Simulation summary

YHfCu (No. 139) | r²SCAN | EFG tensor eigenvalue V$_{zz}$ for Cu: 4.35 ×10²¹ V/m² | EFG asymmetry parameter η at the Cu site: 0.00 | Cu quadrupolar coupling constant C$_Q$ (absolute value): 23.1 MHz | maximum copper nuclear quadrupole resonance (NQR) frequency: 11.6 MHz
Fe$_2$CuGe$_2$ (No. 51) | r²SCAN | Fermi-level DOS projected onto Fe 3d orbitals (per eV per Fe atom): 0.49 | Fermi-level DOS projected onto Cu 3d orbitals (per eV per Cu atom): 0.049 | Fermi-level DOS projected onto Ge 4s orbitals (per eV per Ge atom): 0.006 | Fermi-level DOS projected onto Ge 4p orbitals (per eV per Ge atom): 0.13
CaRuIrC$_2$ (No. 119) | r²SCAN | ε$_1$ at 633 nm: 7.9 | dielectric loss factor ε″ at 633 nm wavelength: 13
Pt$_3$Bi$_2$Sb (No. 63) | r²SCAN | DOS at E$_F$ with SOC: 0.47 per eV per atom
Na$_2$USb$_2$S$_6$ (No. 12) | r²SCAN+rVV10 shifted to the HSE06 gap | calculated optical absorption onset relative to E$_g$: 0.77 eV | photon energy hν at the 10 per micron onset of direct absorption: 3.36 eV | direct absorption coefficient at 589 nm: 0.00 per μm | ideal solar cell efficiency for a 0.5 μm thick absorber with direct absorption only: 9.2 %
TlCuZrTe$_2$S (No. 63) | r²SCAN+rVV10 | enthalpy of formation: -0.84 eV atom⁻¹
SrMo6S8 (R-3) | r²SCAN | density of electronic states at ε$_F$: 0.37 per eV per atom
α-tellurium(IV) oxide (No. 92) | r²SCAN | band-gap shift per unit pressure: 26.0 meV/GPa | calculated derivative of the band gap with respect to ln V: -1.03 eV | calculated volume deformation potential of the minimum direct band gap: -1.28 eV | inverse volume compressibility: 39.6 GPa [measured: bulk modulus 48.7 GPa (single crystal, resonant ultrasound down to 10 K)]
C$_{13}$HF$_9$N$_2$ (No. 2) | r²SCAN+rVV10 shifted to the HSE06 gap | 589 nm refractive index along an indicatrix axis inclined at 15° to a: 1.52 | RI at 589 nm (30° from the c axis): 1.93 | refractive index at 589 nm in a direction 11° from the b axis: 2.05
C$_{16}$H$_{13}$FN$_2$O$_2$ (No. 2) | r²SCAN+rVV10 | enthalpy of formation: -0.16 eV atom⁻¹
C$_{24}$H$_{30}$Cl$_2$N$_6$Pd (No. 2) | r²SCAN+rVV10 | 2p-projected electron count per N site in the occupied bands: 3.3 | DOS-weighted average of E − E$_{VBM}$ over occupied N 2p states: -5.08 eV | 1s-projected electron count per H site in the occupied bands: 0.7 | DOS-weighted average of E − E$_{VBM}$ over occupied H 1s states: -5.48 eV | 4d-projected electron count per Pd site in the occupied bands: 8.8 | DOS-weighted average of E − E$_{VBM}$ over occupied Pd 4d states: -1.51 eV
Gd$_6$NpO$_{12}$ (No. 148) | r²SCAN | magnetic moment per atom: 0.05 μB/atom